{"compound": "Be3 O3 Se1 Zn1", "space_group": "Pm", "system": "uniaxially strained by +1.5% along [100], zero transverse strain", "method": "HSE06@PBE", "theoretical lowest direct band-gap energy E_dir [eV]": 1.152}
{"compound": "Ti", "space_group": "Im-3m", "method": "DFT-PBEsol", "remark": "doubtful: the cell is unstable against strain in DFT", "elastic stiffness coefficient c11 [GPa]": 102.9, "elastic stiffness coefficient c12 [GPa]": 121.5, "elastic stiffness coefficient c44 [GPa]": 40.70}
{"compound": "Li1 Na1 S2", "space_group": "P3m1", "method": "SevenNet-0+D3(BJ) (machine-learned potential)", "atomic volume [Å³/atom]": 18}
{"compound": "Al2 C1 N1 Zr4", "space_group": "P312", "method": "WC", "remark": "doubtful: it includes the strain energy of another functional's geometry", "ΔHf [eV atom⁻¹]": -1.0}
{"compound": "Ge2 Pb1 Zn2", "space_group": "I4/mmm", "method": "DFT-r2SCAN", "ΔHf [eV atom⁻¹]": 0.1}
{"compound": "Al3V3P8", "space_group": "R3", "method": "LAK", "magnetic moment per atom [Bohr magnetons per atom]": 0.6}
{"compound": "wurtzite CdO", "space_group": "P63mc", "method": "DFT-HSE06", "theoretical lowest direct band-gap energy E_dir [eV]": 0.719, "experiment": "CdO (rock salt, Fm-3m): smallest direct gap 2.3 eV"}
{"compound": "Sn", "space_group": "Fm-3m", "system": "uniaxially strained by +2.4% along [111], zero transverse strain", "method": "DFT (LDA)", "DOS within ~0.2 eV of EF [states/eV per atom]": 0.517, "average vF [10⁵ m/s]": 15.36, "axial stress under uniaxial loading (tensile positive) [GPa]": 0.944}
{"compound": "Cd1 O2 Pb1", "space_group": "P4mm", "system": "at p = 3 GPa", "method": "DFT-PBE", "remark": "doubtful", "conduction-band effective mass [m0]": 0.60}
{"compound": "Ge2 Sc2 Se5", "space_group": "P-3m1", "method": "rev-vdW-DF2", "direction-averaged hole mass mh (harmonic mean) [m0]": 0.707}
{"compound": "Pt2 Ta1 Te6", "space_group": "C2/m", "method": "rev-vdW-DF2", "ΔHf [eV atom⁻¹]": -0.3}
{"compound": "ScGe2SbS5", "space_group": "P3m1", "method": "rVV10", "atomic volume [Å³/atom]": 22}
{"compound": "As1 In3 P2", "space_group": "Imm2", "method": "DFT-PBEsol", "remark": "doubtful: the gap is so narrow that the bands may be inverted", "direction-averaged hole mass mh (harmonic mean) [m0]": 0.055}
{"compound": "cubic perovskite PbMoO₃", "method": "DFT (LDA)", "DOS within ~0.4 eV of EF [states/eV per atom]": 0.432}
{"compound": "Ba2ZrTiO6", "space_group": "Fm-3m", "method": "DFT-r2SCAN", "remark": "doubtful: it includes the strain energy of another functional's geometry", "total-energy difference E − E_P4/mmm [meV/atom]": -18.91}
{"compound": "Mo1 Nb1 Se2 Te2", "space_group": "P-6m2", "system": "under biaxial strain of +2% in the (0001) plane", "method": "rev-vdW-DF2", "atomic volume [Å³/atom]": 24}
{"compound": "Mg1 O3 Zn2", "space_group": "P3m1", "system": "under biaxial strain of +2.25% in the (0001) plane", "method": "rigid-ion Morse (force field)", "elastic strain energy [meV/atom]": 4.978, "mean in-plane stress σ∥ (positive = tensile) [GPa]": 2.571}
{"compound": "Ga2 N1 Sb1", "space_group": "P3m1", "method": "DFT (LDA)", "ΔHf [eV atom⁻¹]": -0.2}
{"compound": "Mn1 Na6 O4", "space_group": "P6₃mc", "method": "DFT-PBEsol", "magnetic moment per atom [Bohr magnetons per atom]": 0.5}
{"compound": "O3 Tc1", "space_group": "Pm-3m", "method": "DFT-r2SCAN", "average vF [10⁵ m/s]": 7.743, "modulus of rigidity (Hill average) [GPa]": 127.4, "VRH Young's modulus [GPa]": 323.9, "elastic stiffness coefficient c11 [GPa]": 596.0, "elastic stiffness coefficient c12 [GPa]": 55.52, "elastic stiffness coefficient c44 [GPa]": 72.91}
{"compound": "rock-salt VC", "space_group": "Fm-3m", "system": "+1% biaxial strain in the (001) plane", "method": "SCAN", "atomic volume [Å³/atom]": 9, "experiment": "unstrained VC (Fm-3m): volume 9.14 Å³/atom (diffraction)"}
{"compound": "Ge2 Sb1 Sc1 Te5", "space_group": "P3m1", "method": "DFT-HSE06", "theoretical band gap [eV]": 0.6}
{"compound": "Mg4 O7 Zn3", "space_group": "R-3m", "system": "R-3m atomic arrangement with 43% mixed pairs", "method": "DFT-PBE", "crystal density [g cm⁻³]": 4.883, "average nearest-neighbour interatomic distance [Å]": 2.132, "lattice parameter a [Å]": 3.036, "unit-cell parameter c [Å]": 51.81}
{"compound": "Ge1 Si1", "space_group": "P3m1", "system": "-0.5% [1-100] uniaxial strain", "method": "Tersoff (force field)", "elastic strain energy [meV/atom]": 0.244, "axial stress under uniaxial loading (tensile positive) [GPa]": -0.734}
{"compound": "Bi1 Ge1 Sb1 Te4", "system": "sheet", "method": "HSE06@PBE", "theoretical lowest direct band-gap energy E_dir [eV]": 1.000}
{"compound": "Bi1 Li2 Nb1 O6", "space_group": "R3", "method": "DFT (LDA)", "remark": "doubtful", "direction-averaged hole mass mh (harmonic mean) [m0]": 2.070}
{"compound": "Mo2SSe2Te", "space_group": "P3m1", "system": "P3m1 order with 4% unlike pairs", "method": "PBE+D3(BJ)", "total energy with respect to the P3m1 configuration with 31% unlike-atom pairs [meV/atom]": -1.930}
{"compound": "Ag1 O1 S1 Y1", "space_group": "Pmm2", "method": "DFT-PBEsol", "atomic volume [Å³/atom]": 18}
{"compound": "Mg1 O2 Zn1", "space_group": "Cm", "system": "uniaxially strained by +2% along [100], zero transverse strain", "method": "rigid-ion Morse (force field)", "elastic strain energy [meV/atom]": 2.467, "axial stress under uniaxial loading (tensile positive) [GPa]": 3.272}
{"compound": "cubic perovskite CsMnF₃", "method": "DFT-PBE", "maximum local spin moment [Bohr magnetons]": 4.402, "modulus of rigidity (Hill average) [GPa]": 30.52, "VRH Young's modulus [GPa]": 79.33, "Poisson's ratio (Voigt–Reuss–Hill average)": 0.299, "longitudinal wave velocity of the polycrystalline aggregate [km s⁻¹]": 4.639, "polycrystalline transverse sound velocity [km s⁻¹]": 2.482, "experiment": "ordered moment 4.77 μB (for Mn, 10 K, neutron powder diffraction)"}
{"compound": "1T-SnSe₂", "space_group": "P-3m1", "system": "-2.25% [0001] uniaxial strain", "method": "MACE-MPA-0+D3(BJ) (machine-learned potential)", "remark": "without LO-TO splitting", "top zone-centre optical mode [cm⁻¹]": 211}
{"compound": "Ag1 Br6 Cs2 P1", "space_group": "P4/mmm", "method": "SevenNet-l3i5 (machine-learned potential)", "modulus of rigidity (Hill average) [GPa]": 11.97, "VRH Young's modulus [GPa]": 30.51, "elastic stiffness coefficient c11 [GPa]": 58.13, "elastic stiffness coefficient c12 [GPa]": 16.74, "elastic stiffness coefficient c13 [GPa]": 9.89, "elastic stiffness coefficient c33 [GPa]": 28.10}